{"formula": "(11-20) Fe₂MnNi surface", "sg": "#156", "case": "3.7 Å thick", "xc": "HSE12s", "remark": "doubtful: the cells may differ in a second way, such as a distortion that only some of them made, so their differences needn't come from the stated change", "WF [eV]": 3.51}
{"formula": "enargite-type Cu₃PSe₄", "case": "Mo(P) center, 1/4 substitution", "xc": "HSE12", "calculated max. energy gap near EF [eV]": 0.942, "calculated HOMO-LUMO gap [eV]": 0.942, "total spin moment per cell [μ_B]": 1, "largest local magnetic moment (spin contribution) [μ_B]": 0.826, "lab value": "undoped Cu3PSe4 (Pmn21): band gap 1.35 eV (optical band gap)"}
{"formula": "PdTe₄Y₅", "case": "(110) film, ~13 Å thick, indexed on the ordered crystal's axes", "xc": "HSE", "WF [eV]": 3.31}
{"formula": "Au2AgAl", "sg": "P4/mmm", "case": "neutral Ag-on-Au antisite, 32-atom cell, from the pure elements", "xc": "GGA-PBEsol", "defect formation enthalpy ΔHf [eV]": 0.31}